| formula | space group | method | volume [Å^3/atom] | experimental value |
|---|---|---|---|---|
| Pt₁₈Te₁₇ | Cm | r2SCAN+rVV10 | 23.4 | - |
| Tl2S | P31m | r2SCAN meta-GGA | 30.6 | Tl2S (R3): volume 28.71 Å³/atom (diffraction) |
| Li₂Cu₁₂Ni₂Te₁₅ | Pm | DFT (PBEsol) | 21.9 | - |
| NiBeP | Pnma | r2SCAN meta-GGA | 11.6 | - |
| Li₄RhH₅ | I4/m | r2SCAN meta-GGA | 7.9 | Li4RhH5 (Cmcm): volume 7.78 Å³/atom (diffraction) |
| Ge₂TeBr₂ | R3̄m | rev-vdW-DF2 | 28.6 | - |
| Zr2Ru2C3 | C2/m | PBE0 | 12.5 | - |
| Ra₂ZnTeO₆ | Fm3̄m | r2SCAN meta-GGA | 14.2 | - |